First-principles data

r²SCAN gives orthorhombic Yb<sub>2</sub>AgAuIn<sub>4</sub> [Amm2, orthorhombic] (uniaxially strained by -1.5% along [010]) a lattice constant a of 7.581 Å, a unit-cell parameter b of 4.532 Å, a c-axis length of 10.84 Å, a crystal density of 9.904 g/cm3, an average nearest-neighbor distance of 2.901 Å and a minimum distance from Ag to its nearest neighbors of 2.828 Å.
r²SCAN gives tetragonal RbKZrCl<sub>6</sub> [I-4, tetragonal] a lattice constant a of 7.102 Å, a c-axis length of 10.45 Å, a crystal density of 2.701 g/cm3 and an average nearest-neighbor distance of 2.666 Å.
GGA-PBEsol predicts that hexagonal Fe<sub>2</sub>Si [P-62m, hexagonal] (P = 1.5 GPa) has a lattice constant a of 6.486 Å, a c-axis length of 2.685 Å, a crystal density of 7.117 g/cm3, an average nearest-neighbor distance of 2.353 Å, a minimum distance from Fe to its nearest neighbors of 2.307 Å and a longest Fe–neighbour distance in the first coordination sphere of 2.685 Å. In experiments on Fe2Si (phase not stated) at ambient pressure, the density is 7 g/cm³.
HSE gives cubic CsMnCl<sub>3</sub> a lattice constant a of 5.133 Å, a crystal density of 3.613 g/cm3 and an average nearest-neighbor distance of 2.779 Å. Experimentally, CsMnCl3 (Pm-3m) has a = 5.111 Å (CsMnCl3 III (cubic perovskite), high-pressure form). Experimentally, CsMnCl3 (CsMnCl3 I (rhombohedral, 9-layer), R-3m) has a density of 3.48 g/cm³ (immersion).
r²SCAN+D3(BJ) gives monoclinic C<sub>5</sub>H<sub>8</sub>NO<sub>3</sub>PS [P2<sub>1</sub>/c, monoclinic] (P = 3 GPa) a lattice constant a of 7.358 Å, a unit-cell parameter b of 10.41 Å, a c-axis length of 8.832 Å, a crystal density of 1.899 g/cm3, an average nearest-neighbor distance of 1.156 Å and a minimum distance from O to its nearest neighbors of 1.010 Å.
HSE predicts that rhombohedral BaSrLa<sub>2</sub>N<sub>2</sub>O<sub>2</sub> [R3m, rhombohedral] (R3m atomic arrangement with 20% mixed pairs) has a lattice constant a of 3.751 Å, a c-axis length of 37.19 Å, a crystal density of 6.186 g/cm3 and an average nearest-neighbor distance of 2.564 Å.
GGA-PBEsol predicts that tetragonal CrAl<sub>8</sub> [I4/mmm, tetragonal] has a lattice constant a of 8.440 Å, a c-axis length of 3.904 Å, a crystal density of 3.199 g/cm3 and an average nearest-neighbor distance of 2.721 Å.
r²SCAN predicts that tetragonal Mg<sub>2</sub>AlO<sub>4</sub> [I4/mmm, tetragonal] has a lattice constant a of 3.630 Å, a c-axis length of 10.43 Å, a crystal density of 3.373 g/cm3 and an average nearest-neighbor distance of 1.856 Å.
GGA-PBEsol gives orthorhombic Fe<sub>4</sub>Co<sub>4</sub>PtNi [Amm2, orthorhombic] (uniaxially strained by -1.5% along [001]) a lattice constant a of 3.538 Å, a unit-cell parameter b of 3.594 Å, a c-axis length of 17.60 Å, a crystal density of 10.58 g/cm3, an average nearest-neighbor distance of 2.470 Å and a minimum distance from Fe to its nearest neighbors of 2.441 Å.
r²SCAN+rVV10 predicts that rhombohedral TiZrSnS<sub>6</sub> [R3, rhombohedral] has a lattice constant a of 6.230 Å, a c-axis length of 17.59 Å, a crystal density of 3.792 g/cm3 and an average nearest-neighbor distance of 2.476 Å.
r²SCAN gives trigonal CrCdO<sub>6</sub>I [P-31c, trigonal] (opposite spins on successive (0001) layers) a lattice constant a of 5.115 Å, a c-axis length of 9.651 Å, a crystal density of 5.883 g/cm3 and an average nearest-neighbor distance of 1.947 Å.
r²SCAN gives hexagonal Sc<sub>3</sub>CoGa<sub>3</sub>Ge<sub>2</sub> [P-62m, hexagonal] (uniaxially strained by -1.5% along [1-100]) a lattice constant a of 6.561 Å, a c-axis length of 3.952 Å, a crystal density of 6.122 g/cm3, an average nearest-neighbor distance of 2.561 Å, a minimum distance from Sc to its nearest neighbors of 2.624 Å and a longest Sc–neighbour distance in the first coordination sphere of 3.157 Å.
GGA-PBEsol gives cubic HfNb<sub>3</sub>Co<sub>8</sub>Al<sub>4</sub> [Pm-3m, cubic] a lattice constant a of 5.906 Å, a crystal density of 8.357 g/cm3 and an average nearest-neighbor distance of 2.536 Å.
HSE06+D3 gives monoclinic C<sub>14</sub>H<sub>8</sub>Se<sub>2</sub> [P2<sub>1</sub>/c, monoclinic] (P = 6 GPa) (remark: doubtful: two programs disagree under rVV10) a lattice constant a of 11.41 Å. Experimentally, C14H8Se2 (P21/c) has a = 12.037, b = 6.025, c = 8.42 Å (on the paper's own axes).
r²SCAN predicts that tetragonal Au<sub>3</sub>Ag<sub>4</sub> [I4/mmm, tetragonal] has a lattice constant a of 3.453 Å, a c-axis length of 20.63 Å, a crystal density of 13.81 g/cm3 and an average nearest-neighbor distance of 2.848 Å.
r²SCAN predicts that Na3TaF8 [C2/c] (-1% biaxial strain in the (100) plane) has a lattice constant a of 11.49 Å, a unit-cell parameter b of 5.262 Å, a c-axis length of 10.95 Å, a crystal density of 4.662 g/cm3, an average nearest-neighbor distance of 2.065 Å and a minimum distance from F to its nearest neighbors of 1.986 Å. Measurements on Na3TaF8 (C2/c) find a = 11.52, b = 5.38, c = 11.21 Å (X-ray diffraction, on the paper's own axes).
HSE06+D3 gives triclinic C<sub>14</sub>H<sub>4</sub>S<sub>12</sub> [P-1, triclinic] a lattice constant a of 6.332 Å, a unit-cell parameter b of 6.522 Å, a c-axis length of 12.27 Å, a crystal density of 1.906 g/cm3, an average nearest-neighbor distance of 1.432 Å and a minimum distance from C to its nearest neighbors of 1.083 Å.
GGA-PBEsol predicts that BiTaSe4 [Pnna] has a lattice constant a of 7.411 Å, a unit-cell parameter b of 14.79 Å, a c-axis length of 5.632 Å, a crystal density of 7.594 g/cm3 and an average nearest-neighbor distance of 2.579 Å.
GGA-PBEsol gives tetragonal USb<sub>2</sub> [P4/nmm, tetragonal] (uniaxially strained by +0.5% along [110]) a lattice constant a of 4.263 Å, a c-axis length of 8.499 Å, a crystal density of 10.35 g/cm3, an average nearest-neighbor distance of 3.047 Å, a minimum distance from U to its nearest neighbors of 3.068 Å and a longest U–neighbour distance in the first coordination sphere of 3.210 Å. Experiment gives unstrained USb2 (P4/nmm) a = 4.283, c = 8.758 Å. Experiment gives unstrained USb2 (tetragonal, P4/nmm) a density of 10.04 g/cm³.
r²SCAN+rVV10 gives orthorhombic SnO [Pca2<sub>1</sub>, orthorhombic] a lattice constant a of 5.338 Å, a unit-cell parameter b of 5.612 Å, a c-axis length of 5.064 Å, a crystal density of 5.899 g/cm3, an average nearest-neighbor distance of 2.108 Å and a minimum distance from O to its nearest neighbors of 2.108 Å. Experimentally, SnO (tetragonal, P4/nmm) has a density of 6.446 g/cm³ (273 K).
r²SCAN gives HfZrO4 [P4/nmm] a lattice constant a of 3.579 Å, a c-axis length of 10.13 Å, a crystal density of 8.542 g/cm3 and an average nearest-neighbor distance of 2.189 Å.
r²SCAN predicts that hexagonal Y<sub>3</sub>Sc<sub>3</sub>RhPbSi [P-6, hexagonal] has a lattice constant a of 7.699 Å, a c-axis length of 4.215 Å, a crystal density of 5.678 g/cm3, an average nearest-neighbor distance of 2.925 Å, a minimum distance from Sc to its nearest neighbors of 2.779 Å and a longest Sc–neighbour distance in the first coordination sphere of 3.547 Å.
r²SCAN gives SrSnZr2O6 [R3] (at 4 GPa) a lattice constant a of 5.715 Å, a c-axis length of 14.95 Å, a crystal density of 5.710 g/cm3 and an average nearest-neighbor distance of 2.120 Å.
HSE gives monoclinic Pb<sub>4</sub>SSe<sub>2</sub>Te [P2/m, monoclinic] a lattice constant a of 7.612 Å, a unit-cell parameter b of 4.395 Å, a c-axis length of 7.611 Å, a crystal density of 7.931 g/cm3 and an average nearest-neighbor distance of 3.075 Å.